First-principles data

| Formula | Symmetry | Case | Theory | Remark | Result | experimental value |
|---|---|---|---|---|---|---|
| KAsSe2 | Cc | - | LDA | - | lattice constant a 7.524 Å; unit cell dimension b 10.107 Å; cell parameter along the c axis 12.390 Å; beta 108.75 ° | - |
| Cs2Sb | Pnma | - | SCAN | - | volume per atom 49.1 Å^3/atom | volume = 46.27 Å³/atom (diffraction) |
| D022 Al3Ta | - | - | HSEsol | - | lattice constant a 3.815 Å; cell parameter along the c axis 8.483 Å | a = 3.85 Å (TiAl3 type (DO22)) |
| paratellurite (TeO2) | - | - | HSE06 | - | volume per atom 15.4 Å^3/atom | volume = 14.70 Å³/atom (diffraction) |
| Mn2SiO4 olivine | - | - | PBE+U | - | stiffness matrix element C33 224 GPa; stiffness matrix element C44 46.3 GPa; stiffness matrix element C66 36.2 GPa | - |
| wurtzite MgTe | - | - | r2SCAN+rVV10 | - | volume per atom 33.4 Å^3/atom | volume = 33.00 Å³/atom (diffraction) |
| B4C | Cm | - | PBE0 | - | compression modulus 252 GPa | B4C (R-3m): bulk modulus = 253.7 GPa (298 K) |
| alpha-GeSe | Pnma | - | HSE06 | - | static k value 18.0 | - |
| beta-Na2S2 | P63/mmc | - | rev-vdW-DF2 | - | E_form -0.90 eV per atom | formation enthalpy = -398 kJ/mol (powder, 298.15 K, experimental value quoted from the National Bureau of Standards tables) |
| chalcopyrite SnCdP2 | I-42d | on the r2SCAN+rVV10 structure | HSE06 | on the structure from r²SCAN+rVV10, of the electrons alone, at long wavelengths | refractive index 3.12; birefringence Δn 0.0368 | refractive index = 3.1 (chalcopyrite, at 1600 nm) |
| orthorhombic W3Al2O12 | - | - | HSE06 | - | compression modulus 68 GPa | - |
| Nb2K3AsSe11 | Cc | - | HSE06+D3 | - | computed minimum vertical gap between the valence and conduction bands 2.00 eV | - |
| In2SrAs2 | P6_3/mmc | - | r²SCAN | - | stiffness matrix element C33 95.0 GPa; stiffness matrix element C44 30.9 GPa; stiffness matrix element C66 34.5 GPa | - |
| NiCr2O4 | Fd-3m | - | r2SCANh | in the listed cell's axes, as a mean over any domains of the calculated Imma structure | stiffness matrix element C11 266 GPa; stiffness matrix element C12 172 GPa; stiffness matrix element C13 172 GPa; stiffness matrix element C33 266 GPa; stiffness matrix element C44 87.2 GPa; stiffness matrix element C66 87.2 GPa | C11 = 252 GPa (spinel), C12 = 140 GPa (spinel), C44 = 83.5 GPa (spinel) |
| YbTe | Fm-3m | - | revPBE+D3 | - | compression modulus 44 GPa | bulk modulus = 46 GPa (298 K) |
| perovskite BaZrS3 | Pnma | - | HSEsol | - | computed VBM–CBM gap 1.70 eV | band gap = 1.92 eV (single crystal, 295 K, band-to-band photoluminescence) |
| L12 Fe3Pt | Pm-3m | - | LAK | - | volume per atom 13.9 Å^3/atom | volume = 12.97 Å³/atom (diffraction) |
| Cu3Au-type Cu3Pt | - | - | LAK | - | lattice constant a 3.761 Å | a = 3.68 Å (cP4) |
| zinc-blende BSb | - | - | vdW-DF-cx | - | volume per atom 18.0 Å^3/atom | - |
| ilmenite TiNiO3 | R-3 | - | PBEsol | - | volume per atom 9.8 Å^3/atom | volume = 10.11 Å³/atom (diffraction) |
| VAg3O4 | C2/c | - | HSE06 | - | E_form -1.16 eV per atom | - |
| AuHf | P4/nmm | - | BLYP | - | E_form -0.55 eV per atom | - |
| CsCdInTe3 | C2/c | - | MS2 | - | volume per atom 40.7 Å^3/atom | volume = 39.58 Å³/atom (293 K, diffraction) |
| FePS3 | C2/m | - | PBE | - | E_form -0.27 eV per atom | - |
| A15 AuNb3 | - | - | optB88-vdW | - | longitudinal sound velocity 4.87 km s⁻¹; transverse sound velocity 2.28 km s⁻¹; Debye characteristic temperature 282 K | Debye temperature = 280 K (A15, calorimetric) |
| marcasite-type FeSe2 | Pnnm | - | HSE06+D3 | - | G_iso 109 GPa; orientation-averaged Young's modulus 254 GPa; Poisson coefficient ν in the isotropic approximation 0.160; stiffness matrix element C11 272 GPa; stiffness matrix element C12 37.8 GPa; stiffness matrix element C13 77.3 GPa | - |
| FeDyO3 | Pnma | - | r2SCAN+D4, with HSE06's ε∞ | - | static k value 27.6 | static permittivity = 24.2 (along b, 2 K, LCR meter at 27 kHz) |
| antifluorite K2O | Fm-3m | - | r2SCANh | - | computed minimum vertical gap between the valence and conduction bands 3.51 eV | - |
| La4FeSb2Se10 | Pbcm | - | revPBE+D3 | D3 may have made this false | spin contribution to the Fe magnetic moment 3.04 μ_B | - |
| PbFCl-type BaClF | - | - | HSE06 | - | computed minimum vertical gap between the valence and conduction bands 6.84 eV | - |
| smithsonite (ZnCO3) | R-3c | - | HSE06 | - | E_form -1.51 eV per atom | formation enthalpy = -812.78 kJ/mol (298.15 K) |
| tetragonal TiPbO3 | - | on the r2SCAN structure | LAK | - | computed minimum vertical gap between the valence and conduction bands 3.31 eV | - |